Calculated properties

When W4S3Se5 (#8) (+1.5% equibiaxial strain in (100)) is calculated with LDA (remark: doubtful), the electron effective mass is 0.52 m₀.
We ran GLLB-SC on a nanosheet of Hf3TiSe8 (uniaxial strain of +1% in the sheet plane, transverse to the shortest primitive vector) and found that its calculated band gap is 0.83 eV.
We ran LAK on CuMo3 (#166) (remark: doubtful: it includes the strain energy of another functional's geometry) and found that its formation energy from the elements is 0.45 eV per atom.
We ran HSE06 on LaScAl2O6 (#164) (fixed LaYAl2O6 cell) and found that its calculated band gap is 4.68 eV.
We ran TPSS on SnSiO4 (#7) (+2% equibiaxial strain in (001)) (remark: doubtful) and found that its hole eff. mass (directional harmonic avg.) is 4.093 m₀.
When B2PN (P-4m2) is calculated with PBEsol, the C33 is 505.0 GPa, the C44 is 249.6 GPa, the νH is 0.146, the empirically predicted hardness HV is 32.45 GPa, the polycrystalline longitudinal sound velocity is 12.71 km/s and the isotropic aggregate VS is 8.180 km/s.
We ran PET-OMat-S (machine-learned potential) on SrZrSe3 (#194) (at 1.5 gigapascals) and found that its cell volume per atom is 26.8 Å³/atom.
When TaSi5C6 (#156) (-0.8% equibiaxial strain in (11-20)) is calculated with GFN1-xTB (tight binding), the D(E) averaged from about 0.4 eV below to about 0.4 eV above EF is 0.223 states/eV per atom, the strain energy per atom is 1.822 meV per atom and the mean in-plane stress σ∥ (positive = tensile) is -3.215 GPa.
When Pt4Bi7Sb (#146) is calculated with PBE, the formation energy from the elements is -0.26 eV per atom.
When BaNi2P2O8 (#148) (+1% equibiaxial strain in (10-10)) is calculated with r2SCAN, the largest atomic spin magnetic moment is 1.689 Bohr magnetons. Experiment gives unstrained BaNi2P2O8 (R-3) an ordered moment of 2 μB (for Ni, 4.2 K, neutron diffraction).
When Sr2HfMnO6 (#123) is calculated with PBE (remark: not the ground state), the cell volume per atom is 12.9 Å³/atom.
We ran LDA on a sheet of SnGeTe2 (+1% biaxial strain in its plane) (remark: doubtful) and found that its VBM depth below vacuum is 4.22 eV.
When InGaPAs (#8) is calculated with MACE-MPA-0 (machine-learned potential), the formation energy from the elements is -0.28 eV per atom.
We ran LAK on TiTa2Nb3N6 (#156) (under biaxial strain of +1.6% in the (0001) plane, other dimensions fixed) and found that its D(E) averaged from about 0.4 eV below to about 0.4 eV above EF is 0.285 states/eV per atom.
We ran PBE on Pb2ZrTiO6 (#25) (+1.5% equibiaxial strain in (010)) and found that its cell volume per atom is 14.6 Å³/atom.
When B20 RuGe (#198) (-0.75% equibiaxial strain in (001)) is calculated with MACE-MPA-0+D3(BJ) (machine-learned potential) (remark: without LO-TO splitting), the ω_max(Γ) is 294 cm^-1.